Computed values

crystal	symmetry	system	theory	remark	result	lab value
GaMoSbSe5	P1, No. 1	-	r2SCAN+rVV10	-	density 5.62 g/cm³; energy above competing phases 45 meV/atom; cohesive energy 3.71 eV/atom	-
Mn(SO4)F	P-1, No. 2	-	r2SCAN+U	-	net moment 0.57 μB per atom	-
Ti2Fe3Si	P63/mmc, No. 194	-	r2SCAN	-	shear modulus 113 GPa; Young's modulus 274 GPa	-
IrTaO5	P21/c, No. 14	-	r2SCAN+rVV10	the magnetic order is undecided	largest atomic moment 0.19 μB; magnetisation 0.00 T; size of the spin polarisation at Fermi level 0.00 %; lead of parallel spins over the best other order -4 meV per magnetic atom	-
Fe2Ru3RhSn2	Amm2, No. 38	-	r2SCAN	-	volume 15.2 Å³ per atom	-
K2SiC23N(PF6)F6	P1	-	HSE06	-	calculated least direct gap 0.32 eV	-
rhombohedral CuScO2	-	-	derived from the RPA on formation and cohesion (on r2SCAN's orbitals)	-	formation energy per O atom by the RPA -5.27 eV	-
Co2MnSiO6	P2/c	-	r2SCAN+U	-	net moment 0.50 μB per atom	-
MnGaAlTe3Se	P2, No. 3	-	r2SCAN+rVV10	-	density 4.93 g/cm³; energy above competing phases 10 meV/atom; cohesive energy 3.52 eV/atom	-
ThZr2S6	P31m, No. 157	-	r2SCAN+rVV10	-	energy of formation -1.88 eV per atom	-
VMo2Cr	Pmna, No. 53	-	r2SCAN	-	volume 14.5 Å³ per atom	-
SnGe	P21/m	(111) surface	r2SCAN	-	surface energy 0.76 J/m²	-
Tl3MnO6	Ibca, No. 73	-	r2SCAN+U+rVV10	-	density 9.33 g/cm³; energy above competing phases 51 meV/atom; states at Fermi level 0.01 per eV per atom	-
Sc4Fe2NiBe	R-3m, No. 166	-	r2SCAN	-	shear modulus 50 GPa; Young's modulus 125 GPa	-
Co8TeO10	I-4m2	-	r2SCAN+U+rVV10	-	net moment 0.00 μB per atom	-
Ta2OsSi	P42/n, No. 86	-	PBEsol	-	density 15.50 g/cm³; states at Fermi level 0.41 per eV per atom	-
Ti3B5C	P-62m, No. 189	-	r2SCAN	-	energy of formation -0.93 eV per atom	-
InSn3Sb	R3m, No. 160	(10-14) surface	r2SCAN+rVV10	-	surface energy 0.73 J/m²	-
Ga3S4	Imm2, No. 44	-	r2SCAN+rVV10	-	volume 24.9 Å³ per atom	-
FeCuSb	R3m	-	r2SCAN	-	density 7.60 g/cm³; energy above competing phases 217 meV/atom; cohesive energy 3.48 eV/atom; states at Fermi level 0.50 per eV per atom	-
Ni2AlB3	P63/mmc, No. 194	-	r2SCAN	-	volume 9.0 Å³ per atom	-
In2Se3	R3m, No. 160	-	r2SCAN+rVV10	-	volume 27.3 Å³ per atom	volume = 27.25 Å³/atom (diffraction)
RbBaBi6	Fm-3m, No. 225	-	r2SCAN+rVV10	-	net moment 0.00 μB per atom	-
Ge3Te2Se	P-3m1	(10-12) surface	r2SCAN+rVV10	-	surface energy 0.33 J/m²	-